Computed values

Task: estimate the HSE06 hybrid DFT result for Ti2Ag3 in No. 139 (at a pressure of 10 GPa).
Answer: mean density of states in a window of roughly ±0.2 eV centred on E_F 0.411 states/eV per atom, spin polarization near the Fermi level -5.21 % and largest single-site spin moment (m_max) 0.934 μB

Task: estimate the GGA-PBEsol result for MgHf2Ni4Al in P-3m1 (+1% biaxial strain in the (10-10) plane).
Answer: mean density of states in a window of roughly ±0.2 eV centred on E_F 0.629 states/eV per atom, E(ε) − E(0) 1.897 meV atom⁻¹ and average in-plane stress (σ_xx + σ_yy)/2 (tensile > 0) 2.239 GPa

Task: estimate the DFT-LDA result for NbV4Rh in No. 216 (uniaxially strained by -3% along [001]).
Answer: mean density of states in a window of roughly ±0.2 eV centred on E_F 1.239 states/eV per atom, E(ε) − E(0) 7.092 meV atom⁻¹ and σ (uniaxial, tension positive) -5.470 GPa

Q: What does TM give for Ba2GaAl in No. 160 (remark: doubtful)?
A: The mean density of states in a window of roughly ±0.2 eV centred on E_F is 0.676 states/eV per atom and the average Fermi velocity is 2.395 10⁵ m/s.

Q: What does HSE06 hybrid DFT give for ThSi2-type YSi2 in No. 141 ((001) plane strained biaxially by +1.2%)?
A: The mean density of states in a window of roughly ±0.2 eV centred on E_F is 0.329 states/eV per atom, the E(ε) − E(0) is 1.515 meV atom⁻¹ and the average in-plane stress (σ_xx + σ_yy)/2 (tensile > 0) is 0.495 GPa.

Task: estimate the vdW-DF3-opt2 result for HfCuIr2Co2Al2 in No. 115 ((001) plane strained biaxially by +3%).
Answer: mean density of states in a window of roughly ±0.2 eV centred on E_F 0.422 states/eV per atom

Task: estimate the HSE12 result for Fe3Cu4 in No. 146 ((10-10) plane strained biaxially by +4.5%) (remark: doubtful: the cells may be in different spin or electronic states, so their differences needn't come from the stated change).
Answer: mean density of states in a window of roughly ±0.2 eV centred on E_F 0.242 states/eV per atom, spin polarization near the Fermi level -14.22 % and largest single-site spin moment (m_max) 3.322 μB

Q: What does TM give for YCuSi in No. 129 (at a pressure of 1.5 GPa)?
A: The mean density of states in a window of roughly ±0.2 eV centred on E_F is 0.381 states/eV per atom.

Q: What does SG4 give for Sc2PtCoGa4 in Amm2?
A: The mean density of states in a window of roughly ±0.2 eV centred on E_F is 0.606 states/eV per atom.

Q: What does r2SCAN+SOC give for Ti2Se in No. 194?
A: The mean density of states in a window of roughly ±0.2 eV centred on E_F is 0.660 states/eV per atom.

Q: What does BEEF-vdW give for LaSc4Ga5 in P4/mmm?
A: The mean density of states in a window of roughly ±0.2 eV centred on E_F is 0.512 states/eV per atom.

Q: What does rev-vdW-DF2 give for Hf6ZnBi2 in No. 189?
A: The mean density of states in a window of roughly ±0.2 eV centred on E_F is 0.432 states/eV per atom.

Q: What does r2SCAN meta-GGA give for NiAgCu6 in Pmm2 (+2% biaxial strain in the (010) plane)?
A: The mean density of states in a window of roughly ±0.2 eV centred on E_F is 0.374 states/eV per atom, the E(ε) − E(0) is 8.395 meV atom⁻¹ and the average in-plane stress (σ_xx + σ_yy)/2 (tensile > 0) is 5.218 GPa.

Q: What does SCAN give for AlB2-type ZrB2 (uniaxially strained by -3% along [1-100])?
A: The mean density of states in a window of roughly ±0.2 eV centred on E_F is 0.095 states/eV per atom, the E(ε) − E(0) is 17.07 meV atom⁻¹ and the σ (uniaxial, tension positive) is -17.86 GPa.

Task: estimate the HSE06 hybrid DFT result for SiPd2 in No. 139 (shear strain of +3.38% between the [100] and [001] directions).
Answer: mean density of states in a window of roughly ±0.2 eV centred on E_F 0.268 states/eV per atom

Q: What does OFR2 give for YCo2P2 in No. 129 (same cell size and shape as YRh2P2)?
A: The mean density of states in a window of roughly ±0.2 eV centred on E_F is 0.548 states/eV per atom, the spin polarization near the Fermi level is -1.35 % and the largest single-site spin moment (m_max) is 0.827 μB.

Task: estimate the rev-vdW-DF2 result for MoOBr2 in No. 12 (at a pressure of 6 GPa).
Answer: mean density of states in a window of roughly ±0.2 eV centred on E_F 0.361 states/eV per atom

Q: What does GGA-PBEsol give for MoRu4Al3 in No. 123?
A: The mean density of states in a window of roughly ±0.2 eV centred on E_F is 0.423 states/eV per atom, the polycrystalline shear modulus in the Voigt-Reuss-Hill approximation is 116.4 GPa, the Young's modulus (Voigt–Reuss–Hill average) is 301.5 GPa, the elastic stiffness constant C11 is 407.7 GPa, the elastic stiffness constant C12 is 163.4 GPa and the elastic stiffness constant C13 is 162.8 GPa.

Task: estimate the vdW-DF result for NiPtAl2 in No. 123 (same cell size and shape as RhPtAl2).
Answer: mean density of states in a window of roughly ±0.2 eV centred on E_F 0.498 states/eV per atom, average Fermi velocity 5.969 10⁵ m/s and largest single-site spin moment (m_max) 0.000 μB

Task: estimate the LDA (VWN) result for Hf2NbSe2Te4 in No. 156.
Answer: mean density of states in a window of roughly ±0.2 eV centred on E_F 0.409 states/eV per atom

Task: estimate the r2SCAN meta-GGA result for Au3B2 in Imma (on the lattice of Ir3B2).
Answer: mean density of states in a window of roughly ±0.2 eV centred on E_F 0.325 states/eV per atom

Task: estimate the HSE06 hybrid DFT result for Zr4Pd3Au in No. 6.
Answer: mean density of states in a window of roughly ±0.2 eV centred on E_F 0.677 states/eV per atom

Task: estimate the HISS result for L12 Ni3Ge.
Answer: mean density of states in a window of roughly ±0.2 eV centred on E_F 0.361 states/eV per atom, average Fermi velocity 2.032 10⁵ m/s, polycrystalline shear modulus in the Voigt-Reuss-Hill approximation 93.98 GPa, Young's modulus (Voigt–Reuss–Hill average) 247.2 GPa, elastic stiffness constant C11 308.8 GPa and elastic stiffness constant C12 179.5 GPa
Experimentally, Ni3Ge (Pm-3m) has a C11 of 263 GPa (single crystal) and a C12 of 143 GPa (single crystal).

Q: What does DFT-LDA give for BaSrNi2Sn2 in No. 8 ((001) plane strained biaxially by -0.75%)?
A: The mean density of states in a window of roughly ±0.2 eV centred on E_F is 0.587 states/eV per atom.